GGA-PBEsol predicts that KAgH$_3$ (I4/mmm) has an atomic volume of 12.7 A^3/atom.

PET-MAD-S 1.6 (machine-learned potential) gives Mg2PN3 (Cmc21) (-1% biaxial strain in the (100) plane) an atomic volume of 10.6 A^3/atom. Experiment gives unstrained Mg2PN3 (Cmc21) a volume of 10.87 Å³/atom (diffraction).

rVV10 gives PoCl (C2/m) an atomic volume of 31.2 A^3/atom.

LDA predicts that AgAlGeSe$_4$ (I$\bar{4}$) has an atomic volume of 23.5 A^3/atom.

HSE06+D3 predicts that GaBrI2 (P-1) has an atomic volume of 42.7 A^3/atom.

r²SCAN gives orthorhombic caesium lead bromide (Pnma) (uniaxial strain ∥ [010]: -1.6%) an atomic volume of 38.3 A^3/atom. In experiments on unstrained CsPbBr3 (Pnma), the volume is 39.66 Å³/atom (293 K, diffraction).

SOGGA predicts that Sn$_7$Ge (Cm) (at a pressure of 6 GPa) has an atomic volume of 29.5 A^3/atom.

MACE-MPA-0+D3(BJ) (machine-learned potential) predicts that Ba$_2$ScBiO$_6$ (R$\bar{3}$) has an atomic volume of 15.0 A^3/atom.